Calculated properties

F4LiRh (Cmmm), under uniaxial strain of -1.2% in the [010] direction by HSE06 -> theoretical smallest direct gap 3.909 eV, energy relative to the unstrained cell 0.161 meV/atom, uniaxial stress, positive in tension -0.425 GPa
Cl6MgRbSb (P312) by r²SCAN0 -> theoretical band gap 5.2 eV
CoGaSn (F-43m) by LDA -> density of states within about 0.2 eV of the Fermi level 0.638 states/eV per atom, mean Fermi velocity 6.249 10⁵ m/s, shear modulus (Hill average) 48.87 GPa, Young's modulus (Hill average) 130.6 GPa, elastic constant C11 199.3 GPa, elastic constant C12 100.2 GPa
MgO4Y2 (Fd-3m) by MACE-MPA-0 (machine-learned potential) -> volume 15 Å³/atom
Ba2O6TiZr (Fm-3m) by MACE-MPA-0 (machine-learned potential) -> volume 14 Å³/atom
AlIn3P3Sb (Pm), -2.4% uniaxial strain along [100] by r2SCAN -> longest distance from In to its first shell of neighbours 2.788 Å, mean transverse strain 0.842 %
ordered MgSe0.5Te0.5 (P3m1), under biaxial strain of -0.5% in the (0001) plane by LDA -> energy relative to the unstrained cell 0.335 meV/atom, mean in-plane stress, positive in tension -0.347 GPa
ordered Mg0.75Hg0.25Te (P-43m), under uniaxial strain of +1.5% in the [001] direction by r2SCAN -> volume 34 Å³/atom
In2C3N6 (C2/m), -3% uniaxial strain along [100] by HSE06 -> theoretical band gap 2.7 eV
AgCdY2 (Fm-3m) by N12 -> elastic constant C44 38.83 GPa, Poisson's ratio (Hill average) 0.318, longitudinal speed of sound in a polycrystal 3.882 km/s, transverse speed of sound in a polycrystal 2.005 km/s, elastic Debye temperature 230.3 K
Hg3MgS2Te2 (Amm2) by PET-OMAD-S (machine-learned potential) -> bulk modulus 46 GPa
Al2In3NSb4 (R3m) by HSE06 (remark: doubtful: it includes the strain energy of another functional's geometry) -> formation energy 0.0 eV/atom
Fe3NiZr8 (P422) by WC -> density of states within about 0.4 eV of the Fermi level 1.112 states/eV per atom
CoNi2Pt6Zn3 (C2/m), at the lattice parameters of Mg3Pt6CoNi2 by LDA -> net magnetic moment 0.3 μB/atom
NiSn (P6_3/mmc) by BEEF-vdW (remark: without LO-TO splitting) -> highest zone-center phonon frequency 238 cm-1
CaPd2Zr (P4/mmm) by HSEsol -> density of states within about 0.2 eV of the Fermi level 0.477 states/eV per atom
CMg2Rh6 (Fm-3m) by r2SCAN -> density of states within about 0.2 eV of the Fermi level 0.679 states/eV per atom
CuGa3Ni2 (P-3m1) by PET-OMat-S (machine-learned potential) -> volume 13 Å³/atom
hexagonal diamond Si, under biaxial strain of -0.75% in the (0001) plane by r2SCAN -> theoretical smallest direct gap 1.521 eV; vs observed: unstrained Si (Fd-3m): smallest direct gap = 3.48 eV
BiGa4NP2 (Pmm2) by r2SCAN -> density 5.796 g/cm³, mean distance to the nearest neighbour 2.274 Å
CdNiRhSc (F-43m) by HSE06 -> density of states within about 0.2 eV of the Fermi level 0.484 states/eV per atom, mean Fermi velocity 4.132 10⁵ m/s
Rb2CdF2Cl2 (I4/mmm) by r²SCAN+D3(BJ) -> lowest optical phonon at the zone centre (negative if imaginary) 56.58 cm⁻¹, mean electronic relative permittivity 2.531, long-wavelength refractive index (mean over directions) 1.591, birefringence (extraordinary less ordinary index) 0.050
CaO8SrW2 (I-4) by LDA -> hole mass (harmonic mean over directions) 2.293 m_e
AgF2Na (P6_3/mmc) by r²SCAN+rVV10 -> onset of strong absorption (10 per μm) 4.662 eV, reflectance at 589 nm 6.455 %, refractive index at 589 nm 1.681, extinction coefficient at 589 nm 0.000, refractive index at 193 nm 1.668, extinction coefficient at 193 nm 0.530
As2Pt (C2/c) by LDA -> lowest optical phonon at the zone centre (negative if imaginary) 62.43 cm⁻¹
Al2NP (Pmc2_1), under biaxial strain of -3% in the (010) plane by r2SCAN -> lowest optical phonon at the zone centre (negative if imaginary) 144.2 cm⁻¹, mean lattice thermal conductivity at 300 K 66.47 W/(m K), mean lattice thermal conductivity at 300 K with a single isotope of each element 66.48 W/(m K)
PPb (P-3m1) by r²SCAN+rVV10 (remark: doubtful) -> density of states within about 0.2 eV of the Fermi level 0.518 states/eV per atom
AlCa2Si (Cmcm) by HSE06 -> volume 23 Å³/atom
C16 NiZr2 by SCAN+rVV10 -> volume 18 Å³/atom; vs observed: volume = 18.32 Å³/atom (diffraction)
CaHfO3 (Cmcm) by r2SCAN (remark: doubtful: two programs disagree under PBEsol) -> formation energy -3.6 eV/atom; vs observed: CaHfO3 (Pnma): formation enthalpy = -433 kcal/mol (298 K)
CoTa5 (C2/m) by PBEsol -> lowest optical phonon at the zone centre (negative if imaginary) 107.5 cm⁻¹
Ga12Mn (Im-3) by r2SCAN (remark: doubtful) -> bulk modulus 57 GPa